First-principles data

Mg3CdO4 [#221], -2% biaxial strain in the (001) plane; GGA-PBEsol; energy relative to the unstrained cell 8.416 meV/atom; mean in-plane stress, positive in tension -6.408 GPa
La2BiSb3 [Aem2], -1% biaxial strain in the (001) plane; GGA-PBEsol; longest distance from La to its first shell of neighbours 3.485 Å; strain normal to the (001) plane 0.545 %
molybdenum ditelluride, two-dimensional (2D) nanosheet; r²SCAN; electron affinity 3.86 eV
AlAg [#123]; GGA-PBE; lattice constant a 2.871 Å; lattice constant c 12.43 Å; density 6.557 g/cm³; mean distance to the nearest neighbour 2.836 Å; shortest distance from Ag to another atom 2.819 Å
HfZrN2 [#187]; GGA-PBE; volume 11.9 Å³ per atom
PbCdPF [P4/nmm], on the lattice of CaCdPF; rVV10; bulk modulus 88 GPa
PZT 50/50 [#123]; r2SCAN+rVV10; shear modulus (Hill average) 95.17 GPa; Young's modulus (Hill average) 243.8 GPa; elastic constant C11 312.8 GPa; elastic constant C12 137.0 GPa; elastic constant C13 110.3 GPa [expt.: PbZr0.5Ti0.5O3 (alloy): shear modulus = 30 GPa (ceramic, sample possibly porous)]
TaIrTe4 [Pmn21], +2% biaxial strain in the (001) plane, other dimensions held; r2SCAN+D3(BJ); mean distance to the nearest neighbour 2.694 Å; shortest distance from Te to its first shell of neighbours 2.642 Å; longest distance from Te to its first shell of neighbours 2.977 Å
CdNi2O4 [#227], -0.75% biaxial strain in the (110) plane; GGA-PBEsol; net moment 0.28 μB per atom
Sc4In3N7 [#166], R-3m order with 29% unlike pairs; vdW-DF; volume 12.6 Å³ per atom
ReRu2Si [#225], on the lattice of CrRu2Si; GGA-PBEsol; net moment 0.21 μB per atom
WMoN2 [#194], +1.6% biaxial strain in the (0001) plane, other dimensions held; GGA-PBEsol; mean distance to the nearest neighbour 2.179 Å; shortest distance from W to its first shell of neighbours 2.214 Å; longest distance from W to its first shell of neighbours 2.214 Å
Sr2TiZrO6 [#123], at 4.5 GPa; GGA-PBEsol (remark: doubtful); mean electron mass 0.63 electron masses
InGaN2 [#156], -4.5% uniaxial strain along [1-100]; GGA-PBE; mean transverse strain 1.249 %
Al3P2As [#156], +2.4% biaxial strain in the (0001) plane, other dimensions held; revPBE+D3(BJ); calculated band gap 1.58 eV
ZnGaAlSe4 [#82]; GGA-PBEsol (remark: without LO-TO splitting); top optical phonon 366 cm⁻¹
GeTiN2 [#166], on the lattice of SnTiN2; GGA-PBE; mean distance to the nearest neighbour 2.246 Å; mean distance from the Ge site to its 6 nearest neighbours 2.541 Å
SnGeS2 [Pmn21], +1.8% shear strain between [001] and [100]; rev-vdW-DF2 (remark: doubtful); mean electron mass 0.30 electron masses
arsenic trisulfide [#2]; PBE+D3(BJ); volume 23.6 Å³ per atom [expt.: volume = 24.42 Å³/atom (diffraction)]
Ga3Al2Sb5 [#5]; TPSS; mean electron mass 0.05 electron masses
MnCoS [#129]; BLYP (remark: doubtful: it includes the strain energy of another functional's geometry); energy relative to the F-43m order 55.59 meV/atom
Ruddlesden-Popper Sr2ZrO4 [#139], -4.5% biaxial strain in the (001) plane, other dimensions held; GLLB-SC (remark: doubtful); mean electron mass 0.57 electron masses
YSc2GaN4 [#139]; DFT-LDA (remark: doubtful: it includes the strain energy of another functional's geometry); energy of formation -1.71 eV per atom
15R-silicon carbide; GGA-PBEsol; mean electron mass 0.35 electron masses [expt.: electron mass = 1 m_e (15R)]